Q: What does HSE give for Al4PbCaSi4O16 (P-3)?
A: The calculated band-gap energy is 6.0 eV.

Q: What does G0W0 with spin-orbit coupling give for Au2PbO4 (I4_1/a)?
A: The calculated band-gap energy is 1.7 eV.

Q: What does r²SCAN give for InTiRh2 (P4/mmm)?
A: The calculated band-gap energy is 0.0 eV.

Task: estimate the r²SCAN result for Gd4Si2O7S3 (I4_1/amd).
Answer: calculated band-gap energy 2.4 eV

Q: What does r²SCAN give for WBa2O2N2 (C2/m)?
A: The calculated band-gap energy is 3.0 eV.

Q: What does r²SCAN+rVV10 give for alamosite (lead(II) metasilicate)?
A: The calculated band-gap energy is 3.4 eV.

Task: estimate the r²SCAN result for monoclinic strontium metaniobate.
Answer: calculated band-gap energy 3.5 eV
When it is measured, the band gap is 4.18 eV (powder, UV-vis diffuse reflectance absorption edge).

Q: What does GGA-PBEsol give for InSc5N5 (P4/mmm)?
A: The calculated band-gap energy is 0.0 eV.

Task: estimate the r²SCAN+rVV10 result for Ba2C3 (C2/m).
Answer: calculated band-gap energy 0.4 eV

Q: What does HSE give for CaSrBa2Li2Si2N6 (Cc)?
A: The calculated band-gap energy is 2.7 eV.

Q: What does HSE give for Y2ScAlO6 (P21/c)?
A: The calculated band-gap energy is 6.3 eV.

Q: What does GGA-PBEsol give for La5Se2S5 (C2/m)?
A: The calculated band-gap energy is 0.0 eV.